Calculated properties

Formula  System  Method  Atomic volume [A^3/atom]  observed
L10 RhV  at a pressure of 6 GPa  PET-OMAD-S (machine-learned potential)  13  RhV (P4/mmm) at ambient pressure: volume = 13.58 Å³/atom (diffraction)